crystal, space group, expt., method, remark, result
K2Na2H4Se3S, "Cm, monoclinic", -, PBEsol, doubtful: it includes the strain energy of another functional's geometry, ΔH_mix relative to KNaH2S2 (Pm) and KNaH2Se2 (Pm) 1.223 meV atom⁻¹
SiO2, "P6_222, hexagonal", volume 13.23 Å³/atom (diffraction), MACE-MPA-0+D3(BJ) (machine-learned potential), -, mean atomic volume 13.8 Å3/atom